{"formula": "BaCa3Pd", "sg": "Pm-3m", "xc": "mBEEF", "theoretical band gap E_g [eV]": 0.00}
{"formula": "Mg2ZnO3", "sg": "Immm", "case": "+1.6% [001] uniaxial strain, lateral dimensions fixed", "xc": "optB86b-vdW", "theoretical band gap E_g [eV]": 2.86}
{"formula": "β-CuCNS", "sg": "P63mc", "case": "biaxially strained by +1% in the (10-10) plane", "xc": "r²SCAN+D3(BJ)-ATM", "theoretical band gap E_g [eV]": 2.16, "measured": "unstrained CuCNS (P63mc): band gap = 3.6 eV"}
{"formula": "PtCoNi2Ge2", "sg": "P4mm", "xc": "DFT (PBEsol)", "theoretical band gap E_g [eV]": 0.00}